Computed values

PBE predicts that ordered Ba0.5Sr0.5TiO3 [Imm2, no. 44] (+1.2% (010) biaxial strain) has a longest distance from Ba to its first shell of neighbours of 3.027 Å and a strain normal to the (010) plane of -0.785 %. PBEsol gives Ni3Li3TeO8 [R-3m, no. 166] (-2.4% biaxial strain in (0001), no Poisson relaxation) a mean distance to the nearest neighbour of 1.971 Å, a shortest distance from Ni to its first shell of neighbours of 1.951 Å and a longest distance from Ni to its first shell of neighbours of 2.043 Å. HSE06 gives a sheet of TiBr3 (constrained to the TiCl3 lattice) a magnetic moment of 0.25 μB per atom. GW (G0W0@PBE) predicts that 2H-WSe2 [P63/mmc] (+0.8% biaxial strain in the (0001) plane) has a calculated band gap of 1.15 eV. As measured, unstrained WSe2 (layer-type, P63/mmc) has a band gap of 1.2 eV. LDA predicts that TiPbO2S [P4/mmm, no. 123] has a lowest optical phonon at the zone centre (negative if imaginary) of -267.7 cm⁻¹. PET-MAD-S 1.6 (machine-learned potential) gives RbC8 [P6/mmm, no. 191] a shear modulus (Hill average) of 48.43 GPa, a Young's modulus (Hill average) of 122.1 GPa, an elastic constant C11 of 451.9 GPa, an elastic constant C12 of 95.15 GPa, an elastic constant C13 of -4.17 GPa and an elastic constant C33 of 54.13 GPa. PBE predicts that Al8Cu4AgIr3 [Cm, no. 8] (+1% biaxial strain in (100), no Poisson relaxation) has a density of states within about 0.4 eV of the Fermi level of 0.317 states/eV per atom, an energy relative to the unstrained cell of 2.852 meV/atom and a mean in-plane stress, positive in tension of 2.942 GPa. PBE gives ZnTlY3P4 [P-43m, no. 215] a lattice constant a of 6.479 Å, a density of 4.032 g/cm³, a mean distance to the nearest neighbour of 2.639 Å, a shortest distance from Zn to its first shell of neighbours of 2.496 Å and a longest distance from Zn to its first shell of neighbours of 2.496 Å. PBEsol predicts that VBaSe3 [P6_3/mmc, no. 194] (spin-polarized, FM) has a lattice constant a of 6.864 Å, a lattice constant c of 5.849 Å, a density of 5.918 g/cm³ and a mean distance to the nearest neighbour of 2.675 Å. As measured, VBaSe3 (P63/mmc) has a = 6.999, c = 5.862 Å (diffraction). PET-OMat-S (machine-learned potential) predicts that WTiCSi [R3m, no. 160] (remark: without LO-TO splitting) has a highest zone-center phonon of 673 cm⁻¹. LDA predicts that CoZrSi2 [Pmn21] has a density of states within about 0.2 eV of the Fermi level of 0.439 states/eV per atom. rev-vdW-DF2 predicts that PbBaO2 [Pma2, no. 28] (+3% [100] uniaxial strain, lateral dimensions fixed) has a mean distance to the nearest neighbour of 2.367 Å, a shortest distance from O to its first shell of neighbours of 2.244 Å and a longest distance from O to its first shell of neighbours of 2.252 Å. HSE06 predicts that ScVNb2O8 [C222] has a magnetic moment of 0.17 μB per atom. PBE predicts that Ga [I-43d, no. 220] (-1% (111) biaxial strain) has a calculated band gap of 0.00 eV. As measured, unstrained Ga (Cmce) has a band gap of 0 eV (a metal, no gap). revPBE predicts that NiAlCo [P3m1, no. 156] has a magnetic moment of 0.00 μB per atom. PBE+D3(BJ) gives ordered WNbS1.5Se2.5 [Pm, no. 6] a mean distance from the Nb site to its 6 nearest neighbours of 2.533 Å.